Calculated properties

Compound, Symmetry, Case, measured, Functional, Remark, Result
WCl4, C2/m, -, formation enthalpy -443 kJ/mol (298 K), HSE06+D3, -, E_form -0.94 eV atom⁻¹
Cr2(SO4)3 (chromium(III) sulphate), #148, -, "a = 8.132, c = 21.943 Å (hexagonal)", PBE+U, -, lattice constant a 8.254 Å; cell length c 22.370 Å
beta-lead(IV) oxide, #136, -, volume 13.88 Å³/atom (diffraction), BEEF-vdW, -, V/N 15.1 Å³/atom
GaAs (gallium(III) arsenide), -, r2SCAN-optimized structure, band gap 1.43 eV (zincblende), LC-ωPBE, -, computed minimum direct band gap 5.59 eV
tetragonal potassium azide, #140, -, volume 16.62 Å³/atom (diffraction), RPBE, -, V/N 19.5 Å³/atom
In3 Ru1, #136, r2SCAN-optimized structure, -, an optimally tuned hybrid with spin-orbit coupling, -, computed bandgap 0.39 eV
rhombohedral chromium(III) bromide, -, -, "highest zone-centre phonon 278 cm⁻¹ (rhombohedral BiI3 type, single crystal, Raman spectroscopy)", BEEF-vdW, without LO-TO splitting, highest optical phonon frequency at Γ 278 1/cm
In1 Rb1 S2, #15, -, volume 29.33 Å³/atom (diffraction), PBE, -, V/N 31.2 Å³/atom
BaFeF4, Cmc21, -, "a = 4.24, b = 14.873, c = 5.834 Å (diffraction, on the paper's own axes)", r2SCAN+rVV10, -, lattice constant a 4.300 Å; b 14.683 Å; cell length c 5.621 Å
paraelectric antimony sulfide iodide, -, -, band gap 1.88 eV, r2SCAN+rVV10, -, computed bandgap 1.88 eV
rock salt tin monotelluride, #225, -, volume 31.45 Å³/atom (diffraction), revPBE+D3, -, V/N 30.8 Å³/atom
monoclinic dilithium carbonate, -, -, "optical gap 7.5 eV (roughly, between 7.1 and 7.6 eV by the onset's assumed shape, at 295 K, by reflection electron energy loss spectroscopy)", revPBE, -, computed bandgap 5.20 eV
YbTe, Fm-3m, -, optical gap 1.8 eV (optical absorption), revTPSS, -, computed bandgap 0.00 eV
B3 Ba6 S12 Sb1, #14, -, -, r2SCANh, -, lattice constant a 12.976 Å; b 21.213 Å; cell length c 8.499 Å; unit-cell angle β 101.89 °
tetragonal thallium monoselenide, -, -, "formation enthalpy -61.1 kJ/mol (tetragonal, 298 K)", "PET-OMATPES (a learned potential that was trained on r2SCAN), at its own relaxed structure and not DFT's", -, E_form -0.38 eV atom⁻¹
zinc-blende CuCl, F-43m, -, band gap 3.4 eV (direct), r2SCANh, -, computed minimum direct band gap 1.90 eV
fcc Ir, Fm-3m, -, "C44 256 GPa (fcc, 298 K)", r2SCAN0, -, single-crystal elastic constant C33 718 GPa; single-crystal elastic constant C44 333 GPa; single-crystal elastic constant C66 333 GPa
chalcanthite (CuSO4·5H2O), -, -, -, AM05, -, magnetic moment 0.00 μ_B/atom
Heusler Ni2VSn, Fm-3m, -, -, HSEsol, -, spin moment of vanadium 1.95 Bohr magnetons
Ti3O5(OH)2 (trititanic acid), #12, -, "Ti3O5(OH)2 (layered trititanate, C2/m): band gap 3.65 eV (nanostructure, UV-vis diffuse reflectance)", r2SCAN0, -, computed bandgap 6.00 eV
L12-ordered CoPt3, -, -, "C44 102 GPa (L12 ordered (Cu3Au type), single crystal, 300 K, inelastic neutron scattering)", B3LYP, -, single-crystal elastic constant C33 242 GPa; single-crystal elastic constant C44 88.2 GPa; single-crystal elastic constant C66 88.2 GPa
cubic perovskite BZO, -, -, -, r2SCAN+D4, the highest polar mode's, transverse optical phonon frequency at the Γ point 501 1/cm
NaLuS2 (sodium lutetium sulfide), #166, r2SCAN-optimized structure, -, r2SCAN0, -, computed bandgap 4.23 eV
L12-ordered Mn3Ir, -, -, -, rVV10, -, V/N 12.7 Å³/atom